DFT results

Formula  Space group  Method  Result  measured
NeSi3O6  R-3m, No. 166  DFT-r2SCAN  calculated electronic band gap 6.25 eV  -
Hg8Br3Cl  Cm  r²SCAN+D3  ρ_calc 9.39 g/cm3; energy relative to the most stable decomposition products 12 meV per atom  -
PbSb2O6-type SrSb2O6  P-31m, No. 162  DFT-HSE06  calculated direct gap E_g^dir 5.14 eV; calculated SOC-corrected band gap 4.92 eV; ρ_calc 5.43 g/cm3; energy relative to the most stable decomposition products -127 meV per atom  band gap = 5.0 eV (powder, optical)
PtPdEu  Imma, No. 74  DFT-r2SCAN  magnetization M 2.34 Bohr magnetons per atom  -
CuPt2Mg  P4/mmm, No. 123  DFT-PBE  E_form -0.54 eV atom⁻¹  -
BeSiN2  P-4m2, No. 115  r²SCAN, harmonic  lowest zone-center optical phonon frequency from r2SCAN (imaginary modes shown as negative) 475 1/cm; highest Γ-point phonon frequency without LO-TO splitting (r2SCAN) 851 1/cm; lowest phonon frequency at cell-doubling wave vectors from r2SCAN (negative values denote imaginary modes) 261 1/cm; wavenumber of the largest imaginary mode at the r²SCAN level (written as negative, 0 if absent) 0 1/cm; upper limit of the r2SCAN phonon spectrum 1088 1/cm; phonon DOS centroid (r2SCAN) 638 1/cm  -
Ca3SrS4  Pm-3m, No. 221  r²SCAN+rVV10  magnetization M 0.00 Bohr magnetons per atom  -
MnCaAs2  P2_1/m, No. 11  DFT-r2SCAN  maximum on-site magnetic moment 3.83 μ_B; μ_0M 0.00 T; Fermi-level spin polarization magnitude 0.0 %  -
PbGaRh2  P6_3/mmc, No. 194  DFT-r2SCAN  volume 17.4 Å3/atom  -
VMgSrN3  P2_1, No. 4  derived from the RPA on formation and cohesion (on PBEsol's orbitals)  RPA-calculated energy of formation per atom of nitrogen -2.05 eV  -
Zn2Ru6Li3P6  I4mm, No. 107  DFT-r2SCAN  E_form -0.64 eV atom⁻¹  -
ScCa2SbO6  C2/m, No. 12  r²SCANh  magnetization M 0.00 Bohr magnetons per atom  -